Computed values

Al6 Ni3 Pt1 Rh2 (Pmm2, No. 25), +1.5% equibiaxial strain in (100) by DFT-PBE → electronic density of states near the Fermi level (within about 0.4 eV) 0.428 states/eV per atom
ZnSiN2 (R-3m) by DFT (LDA) → Debye temperature from elastic constants 761.0 K
Hg2Zn2S3Se (P3m1) by DFT (LDA) → Hill shear modulus 21.85 GPa, Young's modulus E in the Hill approximation 59.29 GPa, elastic constant C11 91.78 GPa, elastic constant C12 52.18 GPa, elastic constant C13 52.24 GPa, elastic constant C33 132.0 GPa
orthorhombic nickel germanide, -2.25% [100] uniaxial strain, lateral dimensions fixed by PET-OMat-S (machine-learned potential) → E_strained − E_unstrained 4.465 meV atom⁻¹, uniaxial stress σ (positive in tension) -4.776 GPa
Pb1 S5 Sn4 (I4/mmm, No. 139) by DFT-PBE → average volume per atom 25.7 Å³ per atom
ordered GaSe0.5S0.5 (P3m1, No. 156), P3m1 configuration, 33% heteroatomic pairs by MACE-MPA-0+D3(BJ) (machine-learned potential) → total energy with respect to the P-6m2 configuration with 33% unlike-atom pairs 1.726 meV atom⁻¹
strontium gallium tantalate (Sr2GaTaO6) (I4/m, No. 87), [001] axis strained uniaxially by -1% by HSE06@PBE → calculated lowest direct bandgap 6.026 eV
Ge1 O6 Sn1 Zn2 (R3, No. 146), +2.4% equibiaxial strain in (0001) by rigid-ion Morse (force field) → average volume per atom 10.8 Å³ per atom
Hf1 Pb1 S2 Sb2 (P4mm, No. 99) by DFT-PBEsol → calculated energy gap 0.00 eV
Co2 Fe1 Pt1 (P2/m, No. 10) by optB86b-vdW → average volume per atom 12.3 Å³ per atom
Al1 Ga2 N3 (P3m1, No. 156) by DFT-PBEsol → lowest optical-branch frequency at the BZ center (negative for an imaginary mode) 121.5 cm⁻¹, relative permittivity ε_r (electronic contribution, averaged over directions) 5.410
Ni1 Si4 Ti1 (Amm2, No. 38) by DFT-PBE → longest Ni–X distance (X = first-shell neighbor) 2.775 angstrom
Bi2 Se1 Te2, ultrathin sheet, -1% equibiaxial in-plane strain by HSE06@PBE → calculated lowest direct bandgap 1.728 eV
Mo2 Nb1 Si10 W2 (Fmmm, No. 69) by DFT-PBEsol → longest Mo–X distance (X = first-shell neighbor) 2.638 angstrom
CoPt4Ni3Si8 (Pm), +2.4% uniaxial strain along [001], other dimensions held by DFT-PBE → average nearest-neighbor distance ⟨d_NN⟩ 2.363 angstrom, shortest Ni nearest-neighbour distance 2.270 angstrom
B1 Ga1 N1 P1 (P-6m2, No. 187) by rev-vdW-DF2 → average volume per atom 17.6 Å³ per atom
Cd1 Ga4 O8 Zn1 (F-43m, No. 216) by DFT-PBEsol (remark: doubtful) → m_h* (harmonic average over directions) 1.892 m_e
Co2 Pd1 (P-3m1, No. 164) by DFT-PBE → magnetization M 1.26 μB per atom
Cs (Im-3m) by PW91 → average volume per atom 115.4 Å³ per atom; vs observed: volume = 111.66 Å³/atom (78 K, diffraction)
C2 Si1 Ta1 (P63mc, No. 186), P3m1 configuration, 50% heteroatomic pairs by DFT-PBE → calculated energy gap 0.00 eV
Zr4NbN5 (R-3m) by SCAN (remark: doubtful: it includes the strain energy of another functional's geometry) → formation enthalpy -1.81 eV per atom
Mn1 Ni1 P2 S6 (C2, No. 5) by vdW-DF-cx → average volume per atom 18.9 Å³ per atom
CsPbIBr2 (P4/mmm) by DFT-PBE → CBM effective mass 0.19 m_e
Mg2 O4 V1 (Fd-3m, No. 227), under +1.2% shear between [001] and [110] by MACE-MPA-0 (machine-learned potential) → E_strained − E_unstrained 0.429 meV atom⁻¹, shear stress σ_s 1.048 GPa